DFT results

Q: What does rev-vdW-DF2 give for HgAsNI₂ (No. 38)?
A: The mass density is 5.641 g/cm3, the avg. NN distance r_NN is 2.303 Å, the lattice parameter along the a axis is 4.016 Å, the unit-cell parameter b is 10.98 Å, the unit cell dimension c is 7.256 Å and the mean first-shell distance at the As site is 1.640 Å.

Task: estimate the MACE-MPA-0+D3(BJ) (machine-learned potential) result for Al2O3 (R-3) (-1% uniaxial strain along [0001]).
Answer: ΔE vs. the undeformed cell 0.834 meV atom⁻¹ and uniaxial stress (tension positive) -2.987 GPa

Task: estimate the DFT-PBEsol result for AgAuAl (No. 160).
Answer: volume per atom 16.4 Å³/atom

Task: estimate the PET-MAD-S 1.6+D3(BJ) (machine-learned potential) result for InGaNAs (P3m1).
Answer: volume per atom 18.7 Å³/atom

Task: estimate the CHGNet 0.3.0+D3(BJ) (machine-learned potential) result for GeBr4 (P21/c) (+4.5% biaxial strain in the (001) plane).
Answer: volume per atom 34.7 Å³/atom
When unstrained GeBr4 (P21/c) is measured, the volume is 34.68 Å³/atom (93 K, diffraction).

Task: estimate the AM05 result for PtAg (P-6m2).
Answer: near-Fermi-level density of states (DOS, window half-width ≈ 0.2 eV) 0.388 states/eV per atom and average band velocity magnitude at E_F 8.692 10⁵ m/s

Q: What does DFT-PBE give for InGa₃AlN₅ (No. 8) (+2% [100] uniaxial strain)?
A: The longest center-to-vertex distance in the N coordination polyhedron is 2.190 Å and the average transverse strain is -0.387 %.

Q: What does GFN1-xTB (tight binding) give for GeSi₂N₄ (No. 9) (-0.8% [100] uniaxial strain)?
A: The ΔE vs. the undeformed cell is 0.358 meV atom⁻¹ and the uniaxial stress (tension positive) is -1.318 GPa.